DFT results

Cu in Fm-3m by GGA-PBEsol -> cell volume per atom 11.3 A^3/atom [experiment: volume 11.50 Å³/atom (diffraction)]
Al2Ti in Cmcm, orthorhombic by GGA-PBEsol -> cell volume per atom 15.8 A^3/atom [experiment: Al2Ti (Cmmm): volume 16.09 Å³/atom (diffraction)]
CaAl2Ge2 in P-3m1 by AM05 -> cell volume per atom 21.3 A^3/atom [experiment: volume 21.68 Å³/atom (293 K, diffraction)]
B2 CuPd by SCAN -> cell volume per atom 13.2 A^3/atom [experiment: volume 13.34 Å³/atom (diffraction)]
BAlN2 in R3m, rhombohedral by GGA-PBEsol -> cell volume per atom 8.2 A^3/atom
B2AsSb in R3m by r2SCAN meta-GGA -> cell volume per atom 16.0 A^3/atom
4H-Ge by GGA-PBEsol -> cell volume per atom 22.8 A^3/atom [experiment: Ge (Fd-3m): volume 22.63 Å³/atom (diffraction)]
rock-salt NaI by GGA-PBE -> cell volume per atom 34.9 A^3/atom [experiment: volume 33.90 Å³/atom (diffraction)]
hexagonal CdTe by GGA-PBE -> cell volume per atom 36.3 A^3/atom [experiment: CdTe (F-43m): volume 34.01 Å³/atom (diffraction)]
nickeline (NiAs) in P63/mmc, -1% biaxial strain in the (0001) plane by DFT-LDA -> cell volume per atom 13.4 A^3/atom [experiment: unstrained NiAs (P63/mmc): volume 14.07 Å³/atom (diffraction)]
ReP2 in P63/mmc, hexagonal by GGA-PBE -> cell volume per atom 15.9 A^3/atom
Ca3CdHg2 in P-3m1 by GGA-PBEsol -> cell volume per atom 26.1 A^3/atom
naquite (FeSi), at 4 GPa by GGA-PBEsol -> cell volume per atom 10.5 A^3/atom
KCl by GGA-PBEsol -> cell volume per atom 30.1 A^3/atom [experiment: volume 30.94 Å³/atom (diffraction)]
ZnO in Cmc21, orthorhombic by GGA-PBEsol -> cell volume per atom 11.9 A^3/atom [experiment: ZnO (P63mc): volume 11.90 Å³/atom (293 K, diffraction)]
B1 PbSe by PET-OMAD-S (machine-learned potential) -> cell volume per atom 28.4 A^3/atom [experiment: volume 28.45 Å³/atom (120 K, diffraction)]
Sn2CaGe2 in P-3m1, trigonal by revPBE+D3(BJ) -> cell volume per atom 25.1 A^3/atom
ScGaAlN3 in P3m1 by r2SCAN meta-GGA -> cell volume per atom 9.7 A^3/atom
Hf3Ge in Pm-3n, cubic by GGA-PBEsol -> cell volume per atom 19.4 A^3/atom
rock-salt ScN in Fm-3m by GGA-PBEsol -> cell volume per atom 11.2 A^3/atom [experiment: volume 11.39 Å³/atom (diffraction)]
MoNbTaC2 in R3m, rhombohedral by DFT-LDA -> cell volume per atom 11.9 A^3/atom
InSn3 in I4/mmm by PBE+D3(BJ) -> cell volume per atom 27.3 A^3/atom